* tungstenite (tungsten disulfide) in P6₃/mmc, no. 194, nitrogen dopant on a sulfur site (N_S), +3% equibiaxial strain parallel to (0001), N doping level 25%: PBE+D3(BJ) cell parameter a 3.248 Å, lattice constant c 11.33 Å, average of the 3 shortest interatomic distances from the doping site 2.083 Å, ΔV/V (per-atom volumes) -5.700 %
* Cd8Te3Se5 in Cm: PET-MAD-S 1.6+D3(BJ) (machine-learned potential) mean atomic volume 30.6 Å3/atom
* CdBiS2Br in C2/m, (100) surface, 13.2 Å film: HSE03 valence band maximum below the vacuum level 5.52 eV
* Bi1 I2 La1 O2, tin dopant on a bismuth site (Sn_Bi) in a sheet, 1 of 4 replaced: GGA-PBEsol theoretical largest eigenvalue gap in the neighborhood of the Fermi level 1.238 eV, theoretical energy separation between the highest filled and lowest empty states 0.000 eV
* Al4In7GaN12 in P3m1, neutral Ga-on-In antisite (site 1 of 3), 24-atom cell, from the pure elements: GGA-PBEsol E_form -1.15 eV
* monoclinic Ge3 N8 Si2 Sn1 in Pm, no. 6: PET-OMat-S (machine-learned potential) bulk modulus B 157 GPa
* tetragonal Ca1 F4 Mn1 in I4/mcm, no. 140, barium dopant on a calcium site (Ba_Ca), 1 of 4 replaced: GGA-PBE (remark: doubtful) substitution energy E_sub 0.26 eV
* stishovite (silica) in P4₂/mnm, no. 136, neutral silicon vacancy (V_Si), 24-atom simulation cell, O-rich chemical potentials: GGA-PBE (remark: doubtful) E_form 5.56 eV
* cubic zinc telluride(1 1 0) in F4̄3m, no. 216, 12.7 Å thick film: HSE06@PBE valence band maximum below the vacuum level 5.55 eV; vs experiment: ionisation energy 5.76 eV ((110) face)
* orthorhombic Mo1 N2 Ti3 in Imm2, no. 44: PET-MAD-S 1.6 (machine-learned potential) bulk modulus B 205 GPa
* Si2GeN4 in P1, neutral N vacancy (site 6 of 16), 28-atom cell, from the pure elements: r²SCAN (remark: doubtful) E_form 6.04 eV
* rhombohedral As1 Ga1 In1 Sb1 in R3m, no. 160: MACE-MPA-0 (machine-learned potential) mean atomic volume 30.2 Å3/atom